CaZn$_2$La [Fm-3m, No. 225] by OFR2 (remark: doubtful) => mean Fermi velocity 4.488 10⁵ m/s
KGaGeSeS$_3$ [P1, No. 1] by PET-OMat-S+D3(BJ) (machine-learned potential) => bulk modulus 22 GPa
VHfS3Se [P3m1] by r²SCAN+rVV10+SOC => net magnetic moment 0.17 μB/atom
Ga7As4Sb3 [R3m], at 2 GPa by HSE => volume 24.7 Å³/atom
TiRuGa [P-62m, No. 189] by GGA-PBEsol => formation energy -0.56 eV/atom
Hf$_3$PbO$_8$ [Immm, No. 71], (001) in-plane biaxial strain of -3% by SevenNet-0 (machine-learned potential) => volume 12.5 Å³/atom
TiNb$_2$CN$_2$ [P-3m1, No. 164] by r²SCAN+SOC => volume 10.5 Å³/atom
MoFe$_2$GaN [P4/mmm, No. 123] by GGA-PBEsol => lowest optical phonon at the zone centre (negative if imaginary) 84.46 cm⁻¹
La$_2$PtPdP$_2$ [P-6m2, No. 187], (0001) in-plane biaxial strain of -1% by GGA-PBEsol => density of states within about 0.2 eV of the Fermi level 0.410 states/eV per atom, energy relative to the unstrained cell 3.742 meV/atom, mean in-plane stress, positive in tension -2.586 GPa
rock-salt calcium telluride, (001) in-plane biaxial strain of -3.6% by GW (G0W0@PBE) => calculated band gap 2.48 eV; vs expt.: unstrained CaTe (Fm-3m): optical gap 4.1 eV
thallium tin triiodide (TlSnI₃) [R3̄] by HSE => calculated band gap 2.84 eV
rhombohedral perovskite LaCuO$_3$, uniaxially strained by +2.4% along [11-20] by MACE-MPA-0 (machine-learned potential) => volume 11.9 Å³/atom; vs expt.: unstrained LaCuO3 (R-3c): volume 11.54 Å³/atom (diffraction)
ZnAlInTiO$_6$ [R3, No. 146] by GGA-PBEsol => mean electron effective mass 0.66 m_e
TaNb$_3$Co$_4$Si$_4$ [P-43m, No. 215] by GGA-PBEsol => mean electron effective mass 0.21 m_e
In$_2$Al$_2$PSb$_2$As [C2, No. 5] by GGA-PBEsol (remark: without LO-TO splitting) => highest zone-center phonon frequency 384 cm-1
LaRh2In2B [P4/mmm] by SOGGA => density of states within about 0.2 eV of the Fermi level 0.898 states/eV per atom